* InGaN2 (space group P3m1), (11-20) surface, 6.7 Å film: RPBE calculated direct band gap 1.112 eV; vs measured: In0.5Ga0.5N (alloy, wurtzite, P63mc): band gap = 1.75 eV (film, 295 K, optical absorption)
* anatase (TiO2), (110) surface, slab thickness = 4.0 Å: PBEsol calculated direct band gap 1.862 eV; vs measured: bulk TiO2 (anatase, I41/amd): smallest direct gap = 3.98 eV (experiment quoted from earlier work)